1. rhombohedral CuScO2, (0001) biaxial strain, ε = +1.5%: TPSS conduction-band effective mass 0.73 m_0
2. tetraindium tritelluride (In4Te3) (space group Pnnm), (100) biaxial strain, ε = -3%: hybrid DFT (HSE06) calculated minimum vertical band gap 0.324 eV [experiment: unstrained In4Te3 (Pnnm): band gap = 0.46 eV]
3. SiSb3 (space group R-3m): PET-MAD-S 1.6 (machine-learned potential) formation energy from the elements 0.2 eV atom⁻¹
4. ordered In0.5Al1.5NP (space group Cmm2), in the unit cell of InAl3N2As2: DFT (r2SCAN) (remark: doubtful: it relaxed to a cell whose proportions differ from the given one's by over 8%) N(E) within ~0.2 eV of EF 0.098 states/eV per atom